According to r2SCAN meta-GGA, HfZrC2 (space group P4/mmm) (1 + 1 superlattice) has a volume of 13 A^3/atom.

At the GGA-PBEsol level, TiTaNbC3 (space group I4mm) shows a ΔE_f of -0.8 eV per atom.

According to SevenNet-l3i5 (machine-learned potential), α-titanium (space group P6_3/mmc) ((0001) in-plane biaxial strain of -2.4%) has an E_strain of 5.132 meV atom⁻¹ and a half-trace of the in-plane stress tensor (compression negative) of -1.948 GPa.

According to Stillinger-Weber (force field), zinc-blende ZnS (space group F-43m) (-3% biaxial strain in the (001) plane) has a volume of 19 A^3/atom. In experiments on unstrained ZnS (F-43m), the volume is 19.78 Å³/atom (diffraction).

At the revPBE level, rock-salt NaF (space group Fm-3m) (at 3 GPa) shows a volume of 13 A^3/atom. Experimentally, NaF (Fm-3m) at ambient pressure has a volume of 12.44 Å³/atom (303 K, diffraction).

According to HSE06@PBE, silver aluminate (AgAlO2) (space group P6_3/mmc) (8 GPa) has a computed electronic band gap of 3.0 eV. When AgAlO2 (Pna21) at ambient pressure is measured, the band gap is 2.95 eV (powder).

At the GGA-PBE level, TiTaGe2 (space group P4/mmm) shows an electronic DOS in a window of about ±0.2 eV centered on the Fermi energy of 0.771 states/eV per atom.

At the GGA-PBEsol level, TiNbC (space group R3m) shows a volume of 13 A^3/atom.